Sr2HfRuO6 (I4/m); HSEsol; net spin moment: 0.20 μB per atom
PtNiGeSi (Pm), at 7.5 GPa; r2SCAN; density of states N(E) averaged over approximately EF ± 0.2 eV: 0.231 states/eV per atom
Nb3AlC2 (P63/mmc); PBEsol; unit cell dimension a: 3.097 Å; lattice parameter c: 19.06 Å; density: 6.916 g/cc; average nearest-neighbour interatomic distance: 2.288 Å; minimum distance from C to its nearest neighbors: 2.163 Å; distance from C to its farthest first-shell neighbor: 2.220 Å
HfGeO4 (I-4m2); PBEsol; volume: 12.4 Å3/atom [experimental value: HfGeO4 (I41/a): volume 10.34 Å³/atom (diffraction)]
Cu3Au-type La3In; r²SCAN+SOC (remark: without LO-TO splitting); top zone-centre optical mode: 98 cm-1
In3Al3N5P (P3m1); PET-OMat-S (machine-learned potential); lowest zone-center optical phonon frequency (negative if imaginary): 47.32 cm-1
MgMnGe2N4 (Cm); LDA (remark: not the ground state); net spin moment: 0.61 μB per atom
B1 zinc oxide, +4.5% biaxial strain in the (001) plane, other dimensions held; PBE (remark: doubtful); lowest zone-center optical phonon frequency (negative if imaginary): -41.12 cm-1; mean electronic dielectric constant ε∞: 6.171 [experimental value: unstrained ZnO (wurtzite, P63mc): electronic permittivity 3.7 (298 K)]
ordered W0.5Mo0.5SSe (P3m1); HSE06; theoretical band gap Eg: 1.35 eV [experimental value: W0.5Mo0.5SSe (alloy, P63/mmc): optical gap 1.74 eV (nanostructure, UV-Vis absorbance)]
neodymium monosulfide (Fm-3m); HSE06; highest spin magnetic moment among all atomic sites: 3.088 μB
NaCo5O3F5 (Cm), -1.5% uniaxial strain along [010]; PBE (remark: not the ground state); highest spin magnetic moment among all atomic sites: 2.477 μB; E(ε) − E(0): 0.725 meV atom⁻¹; tension-positive uniaxial stress: -1.302 GPa
CdGeS2 (I4/mcm), +2.4% biaxial strain in the (001) plane; revTPSS (remark: doubtful: it includes the strain energy of another functional's geometry); E(ε) − E(0): -0.274 meV atom⁻¹